Formula & Space group & Case & Method & Remark & Result & expt. \\
\hline
WVMo₂Se₈ & Cm, No. 8 & - & rev-vdW-DF2 & - & density of states within about 0.4 eV of the Fermi level 0.380 states/eV per atom; energy of mixing from WV3Se8 and WMo3Se8 in the Cm structure 6.228 meV/atom & - \\
gamma-trititanium pentoxide & - & W-for-Ti substitution (site 1 of 2), doped with 16.7% tungsten & AM05 & - & density of states within about 0.4 eV of the Fermi level 0.468 states/eV per atom & - \\
Nb6RuAu & Pm-3 & - & HSE06 & - & density of states within about 0.4 eV of the Fermi level 0.587 states/eV per atom & - \\
Cu₂Al₅ & R3̄m, No. 166 & neutral Al on the Cu site, 49-atom host supercell & rev-vdW-DF2 & - & density of states within about 0.4 eV of the Fermi level 0.347 states/eV per atom & - \\
SrZnGa₂Sn & Imm2, No. 44 & neutral Ga vacancy (5-fold site), 25-atom host supercell & HSE06 & - & density of states within about 0.4 eV of the Fermi level 0.247 states/eV per atom & - \\
ordered In₁.₅Al₂.₅N₃P & P3m1, No. 156 & - & HSE06 & - & density of states within about 0.4 eV of the Fermi level 0.042 states/eV per atom & - \\
Mg₄Au₅Cu & P4/mmm, No. 123 & Li-for-Mg substitution (8-fold site), site fraction 1/16 & GGA-PBEsol & - & density of states within about 0.4 eV of the Fermi level 0.270 states/eV per atom & - \\
Yb₅Sn₃ & I4/mcm, No. 140 & - & v2-sregTM & - & density of states within about 0.4 eV of the Fermi level 0.610 states/eV per atom & - \\
MoPt2-type WPt₂ & - & In-for-Pt substitution, doped with 25% indium & r2SCAN+SOC & - & density of states within about 0.4 eV of the Fermi level 0.610 states/eV per atom & - \\
HfTiSi & Pnma, No. 62 & neutral Ti interstitial, 24-atom host supercell & GGA-PBEsol & - & density of states within about 0.4 eV of the Fermi level 0.885 states/eV per atom & - \\
Pd3Sn & I4/mmm & neutral H interstitial, 32-atom cell & r²SCAN & - & density of states within about 0.4 eV of the Fermi level 0.354 states/eV per atom & - \\
Ca₅InSi₂ & Fmmm, No. 69 & neutral Si interstitial, 32-atom host supercell & HISS & - & density of states within about 0.4 eV of the Fermi level 0.392 states/eV per atom & - \\
Sc6Sn2Si & P31m & Y substituting for Sc (12-fold site), 1 in 18 & HSE06 & - & density of states within about 0.4 eV of the Fermi level 0.821 states/eV per atom & - \\
V3W2Al & P4/mmm & neutral W-on-Al antisite, 24-atom cell & GGA-PBEsol & - & density of states within about 0.4 eV of the Fermi level 0.834 states/eV per atom & - \\
Zr5AgSn3 & P63/mcm & Ga substituting for Sn, 8.33% Ga & HSE06 & - & density of states within about 0.4 eV of the Fermi level 0.511 states/eV per atom & - \\
ScAu4Zn2Al & R-3m & neutral Au-on-Sc antisite, 32-atom cell & r²SCAN & - & density of states within about 0.4 eV of the Fermi level 0.326 states/eV per atom & - \\
SrMg₅In₆ & Cmmm, No. 65 & - & HSE06 & - & density of states within about 0.4 eV of the Fermi level 0.349 states/eV per atom & - \\
Ta4V3C7 & R-3m & - & optB86b-vdW & - & density of states within about 0.4 eV of the Fermi level 0.459 states/eV per atom & - \\
triclinic copper(II) tungstate & - & - & SCAN+rVV10 & not the ground state & density of states within about 0.4 eV of the Fermi level 0.012 states/eV per atom; largest spin moment on one atom 0.708 μB & ordered moment 0.67 μB (triclinic cuproscheelite, for Cu) \\
Ti₂PdAl₈ & P4/mmm, No. 123 & neutral Ti on the Pd site, 44-atom host supercell & TM & - & density of states within about 0.4 eV of the Fermi level 0.504 states/eV per atom & - \\
CuZr2Sb3 & P-4m2 & Ge substituting for Sb (8-fold site), 1 in 12 & LDA & - & density of states within about 0.4 eV of the Fermi level 0.559 states/eV per atom & - \\
BaPt₂Cd₄ & P4₂/mnm, No. 136 & In-for-Cd substitution, site fraction 1/16 & HISS & - & density of states within about 0.4 eV of the Fermi level 0.277 states/eV per atom & - \\
CaPd₄Al₆ & P6̄m2, No. 187 & neutral Al interstitial, 33-atom host supercell & TM & - & density of states within about 0.4 eV of the Fermi level 0.325 states/eV per atom & - \\
Ti₂GaC MAX phase & P6₃/mmc, No. 194 & Bi-for-Ti substitution, site fraction 1/16 & r2SCAN+SOC & - & density of states within about 0.4 eV of the Fermi level 0.375 states/eV per atom & - \\
Ti₆PtSn₂ & P6̄2m, No. 189 & Pb-for-Sn substitution, site fraction 1/6 & GGA-PBEsol & - & density of states within about 0.4 eV of the Fermi level 1.067 states/eV per atom & - \\
chromium gallium carbide MAX phase & P6₃/mmc, No. 194 & - & OFR2 & - & density of states within about 0.4 eV of the Fermi level 0.890 states/eV per atom & - \\
Cu₃Sn₂Bi & P6₃/mmc, No. 194 & - & AM05 & - & density of states within about 0.4 eV of the Fermi level 0.398 states/eV per atom & - \\
LaOs2GaCuC & P4mm & - & HSEsol+SOC & - & density of states within about 0.4 eV of the Fermi level 0.340 states/eV per atom & - \\
Sc₅Si₃ & P6₃/mcm, No. 193 & Mg-for-Sc substitution (15-fold site), site fraction 1/20 & r²SCAN & - & density of states within about 0.4 eV of the Fermi level 0.588 states/eV per atom & - \\
LaZrGe & I4/mmm, No. 139 & Ga-for-Ge substitution, site fraction 1/10 & LDA & - & density of states within about 0.4 eV of the Fermi level 1.265 states/eV per atom & - \\
Sc₄SnBiN₂ & P6̄m2, No. 187 & P-for-N substitution, site fraction 1/8 & LDA & - & density of states within about 0.4 eV of the Fermi level 0.451 states/eV per atom & - \\
MgCuP & P63/mmc & Ga substituting for Mg, 25% Ga & r²SCAN & - & density of states within about 0.4 eV of the Fermi level 0.167 states/eV per atom & - \\